First-principles data

We ran PBEsol on Ba4Co2P3Cl3 [C2/m] and found that its formation energy is -1.15 eV/atom.
We ran PBEsol on Zr3NbO8 [Pmmm, No. 47] and found that its formation energy is -3.24 eV/atom.
When RuRh [P3m1, No. 156] is calculated with MACE-MPA-0 (machine-learned potential), the formation energy is 0.01 eV/atom.
When Hg2ZnTe3 [C2, No. 5] is calculated with r2SCAN+D3(BJ) (remark: doubtful: it includes the strain energy of another functional's geometry), the formation energy is -0.22 eV/atom.
We ran LDA on mercuric fluoride [P42/mnm, No. 136] (remark: doubtful: it relaxed to a cell whose proportions differ from the given one's by over 8%) and found that its formation energy is -1.56 eV/atom. As measured, HgF2 (fluorite (C1), Fm-3m) has a formation enthalpy of -422.6 kJ/mol (298.15 K).
When Pb2VO4 [P42/mbc, No. 135] is calculated with PBE+U, the formation energy is -1.92 eV/atom.
We ran vdW-DF-cx on Au4Ag5Sn3 [P3m1, No. 156] and found that its formation energy is -0.07 eV/atom.
When half-Heusler MnCoTe is calculated with revTPSS, the formation energy is -0.10 eV/atom.
When 211 MAX phase vanadium aluminum carbide is calculated with PET-OMat-S (machine-learned potential), the formation energy is -0.55 eV/atom. Measurements on V2AlC (P63/mmc) find a formation enthalpy of -188.3 kJ/mol (298 K, from measured equilibrium temperature).
We ran PBEsol on Cd2Mn3O8 [C2/m] and found that its formation energy is -1.61 eV/atom.
We ran r²SCAN on Ga2AlPAs2 [P3m1, No. 156] and found that its formation energy is -0.54 eV/atom.
We ran LAK on ordered GeSe0.8Te0.2 [C2/m, No. 12] and found that its formation energy is 0.00 eV/atom.